Q: What does r2SCAN give for tetragonal Mn₂Ga₃ [P4/m, No. 83]?
A: The equilibrium crystal shape (ECS) elongation is 1.03, the equilibrium crystal shape (ECS) flatness is 1, the area-weighted mean surface energy from the Wulff construction is 0.91 J/m², the formation energy at a particle size of 5 nm is -0.064 eV atom⁻¹ and the sphericity Ψ of the equilibrium particle shape is 0.88.

Task: estimate the GW (G₀W₀@r²SCAN) result for rhombohedral BiScTe₃ [R3m, No. 160] (start: r²SCAN).
Answer: theoretical band-gap energy 1.45 eV

Q: What does r2SCAN give for hexagonal Ga₇Ti₃₂N₂₄S [P6̄m2, No. 187] (non-spin-polarized)?
A: The average volume per atom is 11.1 Å³/atom.

In the lab, Na2ZnSe2 (Ibam) shows a band gap of 2.9 eV (powder, diffuse reflectance).
Task: estimate the HSE06 result for orthorhombic Na₂ZnSe₂ [Ibam, No. 72].
Answer: theoretical band-gap energy 2.88 eV

Q: What does r²SCAN+U, scaled to measurement give for cubic ZnSc₂O₄ [Fd3̄m, No. 227]?
A: The Mn²⁺ emission energy (r2SCAN+U) is 2.60 eV.

Q: What does r2SCAN give for the (130) face of orthorhombic LaNi₂Si [Cmcm, No. 63] (non-spin-polarized)?
A: The E_vac − EF is 3.75 eV.

Task: estimate the a fit to the RPA's screening (on r²SCAN's bands) result for trigonal ZrSnSe₄ [P3̄m1, No. 164].
Answer: inverse screening length 1.23 Å⁻¹

Q: What does r2SCAN give for Zr16SnSi7 [I422]?
A: The modulus of rigidity (G) is 92 GPa and the Young's modulus (Y) is 222 GPa.

Q: What does r2SCAN give for a Ne interstitial defect in monoclinic Ti₅NbC₄ [C2/m, No. 12]?
A: The single-atom neon binding energy in the host is -3.90 eV, the volume occupied by a single inserted Ne atom is 8.7 Å³ and the change in total cell magnetisation on addition of one neon atom is 0.77 μ_B.

Q: What does r2SCAN give for the (0001) face of hexagonal Hf₂Al₃C₄ [P6₃/mmc, No. 194] (remark: on the Al side of (0001), next to Al and C)?
A: The energy barrier for N₂ dissociation from the molecularly adsorbed state (r²SCAN) is 1.54 eV, the DFT-r2SCAN reaction barrier for N₂ dissociation starting from the free molecule and clean surface is 1.30 eV and the r2SCAN saddle-point energy for N₂ dissociation is 1.296 eV.

Q: What does r2SCAN give for the (111) face of tetragonal Y₃Si₆N₁₁ [P4bm, No. 100]?
A: The surface energy per unit area is 1.93 J/m².

Q: What does r2SCAN give for the (10-1) surface of BaPd2SnSb [P21/m] (remark: perhaps lowered by a distortion)?
A: The surface energy per unit area is 0.82 J/m².

Q: What does r2SCAN give for Sc10As3Se3 [P-62m]?
A: The highest magnetic moment on any atom is 0.27 μ_B, the saturation magnetisation μ_0M_s is 0.00 T, the spin polarization ratio at the Fermi energy (absolute value) is 0.00 % and the lowest energy among non-FM spin configurations, referenced to FM is -16 meV per magnetic atom.

Q: What does r²SCAN+rVV10 give for orthorhombic lanthanum monogermanide [Cmcm, No. 63]?
A: The modulus of rigidity (G) is 39 GPa and the Young's modulus (Y) is 97 GPa.

Task: estimate the r2SCAN result for tetragonal In₂AlSb₃ [I4̄m2, No. 119].
Answer: average volume per atom 33.1 Å³/atom

Task: estimate the HSE06 result for CdAlAsSe [Pca21] (carriers: holes).
Answer: minimum same-k energy spacing between the topmost valence band and the next near the valence band maximum in HSE06 0.08 eV

Task: estimate the r²SCAN, against HSE06's band edges result for Sb at the Te position in tetragonal CuZn₂GaTe₄ [I4̄2m, No. 121].
Answer: EA − EV 0.17 eV and deepest defect energy level (above the VBM or below the CBM, whichever is closer) 0.17 eV

Task: estimate the r2SCAN result for NiAs-type aluminum arsenide.
Answer: net spin moment 0.00 μ_B/atom

Q: What does r²SCANh give for monoclinic Sr₈Mn₄Ge₇SiO₄S₂₄ [Cm, No. 8]?
A: The band gap calculated with the r2SCANh hybrid functional is 3.36 eV.

Task: estimate the r2SCAN result for TlAg7(P2O7)4 [P1].
Answer: formation energy -1.60 eV atom⁻¹

Task: estimate the r2SCAN result for tetragonal CaMg₂Ga₄ [I4/mmm, No. 139].
Answer: average volume per atom 20.0 Å³/atom

Task: estimate the r²SCAN+rVV10 result for the (010) surface of AgCdInS3 [Cm].
Answer: surface energy per unit area 0.53 J/m²

Task: estimate the r2SCAN result for tetragonal MgCuAg₂ [I4/mmm, No. 139].
Answer: modulus of rigidity (G) 30 GPa and Young's modulus (Y) 83 GPa

Q: What does r2SCAN give for the (113) face of tetragonal Fe₅Ni₇ [P4/mmm, No. 123] (remark: on (113), C next to Fe, H to Fe and Ni)?
A: The DFT-r2SCAN reaction barrier for CH₄ dissociation starting from the free molecule and clean surface is 0.904 eV and the r2SCAN saddle-point energy for CH₄ dissociation is 0.90 eV.

Q: What does r2SCAN give for tetragonal La₅CuAg₄ [P4/mmm, No. 123]?
A: The bulk modulus B0 is 55 GPa.

In experiments on HoScO3 (Pnma), the band gap is 5.95 eV (film, ellipsometry).
Q: What does G₀W₀@r²SCAN give for perovskite holmium scandate (remark: 4f levels left out)?
A: The theoretical G₀W₀ quasiparticle band gap is 7.22 eV.

Task: estimate the r2SCAN result for monoclinic LaTb₁₈Os₃₅Si₃₆ [C2, No. 5].
Answer: formation energy -0.75 eV atom⁻¹

Q: What does r2SCAN give for the (001) surface of Zr3As [P42/n]?
A: The E_vac − EF is 3.77 eV.

Task: estimate the the Bethe-Salpeter equation (on r²SCAN's bands) result for NaSr3NbO6 [R-3c] (gap: HSE06).
Answer: BSE binding energy of the lowest singlet exciton 1.262 eV, E(first bright exciton) − E(S1) 189 meV, splitting between the lowest singlet and the first non-dark singlet 179 meV, first bright exciton's total oscillator strength 0.15 per nm³, oscillator strength of the first bright exciton along its strongest polarization direction 0.2 per nm³ and exciton singlet–triplet splitting 262.3 meV

Task: estimate the r2SCAN result for the (101̄2) face of trigonal LuSc₂N₃ [P3̄m1, No. 164].
Answer: VBM depth below vacuum 3.48 eV

Task: estimate the r2SCAN result for interstitial F in Fe5Co [Cmmm].
Answer: volume occupied by a single inserted F atom 14.9 Å³ and change in total cell magnetisation on addition of one fluorine atom 1.66 μ_B

Task: estimate the r2SCAN result for the (011̄5) face of rhombohedral TaNb₂C₂ [R3̄m, No. 166] (remark: on (01−15), next to Nb).
Answer: energy barrier for H₂ dissociation from the molecularly adsorbed state (r²SCAN) 0.05 eV, r2SCAN energy of H₂ fragments coadsorbed on neighboring sites -0.77 eV and r2SCAN saddle-point energy for H₂ dissociation -0.24 eV